DFT results

Q: What does LDA give for Sc3GaO6 in R3, rhombohedral?
A: The electron effective mass is 1.70 electron masses.

Q: What does PBE give for WMoZn12 in R-3m, rhombohedral (-3% biaxial strain in the (0001) plane)?
A: The magnetic moment is 0.02 μB per atom.

Task: estimate the r2SCAN+SOC result for ThOs2B2 in Fddd, orthorhombic.
Answer: density of states within about 0.2 eV of the Fermi level 0.293 states/eV per atom

Q: What does PBE+D3(BJ) give for Bi2O2Se in R-3m, rhombohedral?
A: The volume is 20.2 Å³ per atom.
As measured, Bi2O2Se (I4/mmm) has a volume of 18.49 Å³/atom (diffraction).

Q: What does PBEsol give for AlRe3 in Fm-3m, cubic?
A: The density is 17.00 g/cm³, the mean distance to the nearest neighbour is 2.649 Å, the lattice constant a is 6.117 Å and the mean distance from the Re site to its 8 nearest neighbours is 2.649 Å.

Q: What does r2SCAN give for HfNb2N3 in I4/mmm, tetragonal (+1.5% biaxial strain in the (110) plane)?
A: The calculated band gap is 0.00 eV.

Task: estimate the HSE06 result for a nanosheet of BiSbI6 (-1% uniaxial strain along a shortest lattice vector).
Answer: calculated band gap 2.92 eV

Q: What does PBEsol give for Zr2Au2In in P4/mbm, tetragonal (on the lattice of Zr2Ni2In)?
A: The density of states within about 0.2 eV of the Fermi level is 0.502 states/eV per atom.

Task: estimate the PBE result for WMoN2 in C2/m, monoclinic (+2.4% uniaxial strain along [010]).
Answer: density of states within about 0.4 eV of the Fermi level 0.450 states/eV per atom

Q: What does PBEsol give for YAl3N4 in Pm-3m, cubic (on the lattice of YSc3N4)?
A: The mean distance to the nearest neighbour is 2.292 Å and the mean distance from the Al site to its 6 nearest neighbours is 2.292 Å.

Task: estimate the PBEsol result for NiAgIn2 in C2/m, monoclinic.
Answer: mean distance from the Ag site to its 10 nearest neighbours 2.770 Å

Task: estimate the MACE-MPA-0 (machine-learned potential) result for TiV2TaO8 in Pm, monoclinic.
Answer: bulk modulus 167 GPa

Task: estimate the PET-OMat-S (machine-learned potential) result for In3Ga4AlAs8 in Pm (remark: without LO-TO splitting).
Answer: highest zone-center phonon 340 cm⁻¹

Task: estimate the PBE result for V2ReRu in Fm-3m, cubic.
Answer: density 11.69 g/cm³, mean distance to the nearest neighbour 2.618 Å, lattice constant a 6.046 Å and mean distance from the V site to its 8 nearest neighbours 2.618 Å

Q: What does optB88-vdW give for SnSSe in P-3m1, trigonal?
A: The calculated smallest direct gap is 0.689 eV.

Task: estimate the PBE result for MnFePtNi9 in P4mm, tetragonal (-2% biaxial strain in the (110) plane).
Answer: lattice constant a 3.585 Å, lattice constant c 10.56 Å, density 10.21 g/cm³, mean distance to the nearest neighbour 2.477 Å, shortest distance from Fe to its first shell of neighbours 2.463 Å and longest distance from Fe to its first shell of neighbours 2.580 Å